First-principles data

| crystal | symmetry | case | theory | volume [A^3/atom] | observed |
|---|---|---|---|---|---|
| hexagonal close-packed Zr | - | - | GGA-PBE | 23.3 | volume 23.28 Å³/atom (diffraction) |
| GaBP2 | P-4m2, tetragonal | - | GGA-PBEsol | 15.5 | - |
| hcp Na | - | - | GGA-PBE | 36.8 | volume 37.81 Å³/atom (5 K, diffraction) |
| Ti2CGa MAX phase | P6_3/mmc, hexagonal | - | LDA | 13.0 | - |
| Mo3Ta | Cmmm, orthorhombic | - | PET-OMAD-S (machine-learned potential) | 15.8 | - |
| GeSiC2 | P-4m2 | +2% biaxial strain in the (100) plane | GFN1-xTB (tight binding) | 12.1 | - |
| ordered AlSb0.25As0.75 | I-42m, tetragonal | - | r2SCAN+D3(BJ) | 24.1 | - |
| AlTiC2 | R-3m | - | PW91 | 10.1 | - |
| clausthalite (PbSe) | - | - | GGA-PBEsol | 28.4 | volume 28.45 Å³/atom (120 K, diffraction) |
| CdNi3N | Pm-3m, cubic | +3% biaxial strain parallel to (001) | GGA-PBEsol | 11.3 | unstrained CdNi3N (Pm-3m): volume 11.40 Å³/atom (diffraction) |
| TiZrGe | R3m, rhombohedral | - | GGA-PBE | 20.5 | - |
| B2 HfRu | Pm-3m | - | optB88-vdW | 16.9 | volume 16.90 Å³/atom (diffraction) |
| ZnTe | F-43m | - | LDA | 27.3 | volume 28.22 Å³/atom (diffraction) |
| NbGa3 | I4/mmm | - | optB88-vdW | 16.4 | volume 15.65 Å³/atom (293 K, diffraction) |
| delafossite AlCuO2 | R-3m, rhombohedral | - | BLYP | 10.7 | volume 10.04 Å³/atom (diffraction) |
| AlIn2N3 | P3m1, trigonal | - | AM05 | 13.8 | - |
| AlB2-type YB2 | P6/mmm, hexagonal | - | r²SCAN | 12.1 | volume 12.12 Å³/atom (diffraction) |
| beta1-ZnNi | P4/mmm, tetragonal | - | PET-OMat-S (machine-learned potential) | 12.0 | volume 12.19 Å³/atom (diffraction) |
| InAlN2 | P3m1 | -3.6% biaxial strain in the (10-10) plane | CHGNet 0.3.0 (machine-learned potential) | 12.8 | - |
| ordered Cd0.5Hg0.5Se | P3m1, trigonal | - | PET-OMAD-S (machine-learned potential) | 28.5 | - |
| ordered AlAs0.5Sb0.5 | P-4m2, tetragonal | +1.5% biaxial strain parallel to (001) | PBE+D3(BJ) | 26.2 | - |
| L10 GaTi | - | - | r²SCAN | 15.4 | - |
| TaNbN2 | P-6m2 | - | r²SCAN | 10.8 | - |
| zincblende Si0.5Ge0.5 | - | - | GGA-PBEsol | 21.2 | - |